compound	space group	system	observed	method	result
Sr2TiSnO6	P4/mmm	on the lattice of Ba2TiSnO6	-	LAK	calculated min. direct gap 2.719 eV
MnFe2Ni3	P2/m, #10	-2.25% biaxial strain in the (001) plane	-	PBEsol	cell parameter a 4.221 Å; unit-cell parameter b 2.407 Å; c lattice constant 6.128 Å; theoretical density 9.144 g/cm3; mean nearest-neighbour distance 2.407 Å; shortest center-to-vertex distance in the Mn coordination polyhedron 2.407 Å
HfTi	Pm-3m, #221	-	-	revPBE	calculated bandgap 0.00 eV
YNbAs2Cl2	P-6m2, #187	-	-	optB88-vdW	formation energy -0.67 eV atom⁻¹
gray tin (Sn)	-	-	volume = 34.19 Å³/atom (diffraction)	PET-OMat-S (machine-learned potential)	mean atomic volume 36.8 Å³/atom
GaAlO3	R32, #155	-1% biaxial strain in the (0001) plane	-	PBEsol	mean atomic volume 9.0 Å³/atom
LuSi2	P6/mmm	+1.5% biaxial strain in the (0001) plane	-	PBE+D3	calculated bandgap 0.00 eV
rock-salt RbBr	Fm-3m, #225	-	-	PBEsol	directional harmonic mean hole mass ⟨1/mh*⟩⁻¹ 1.333 m_0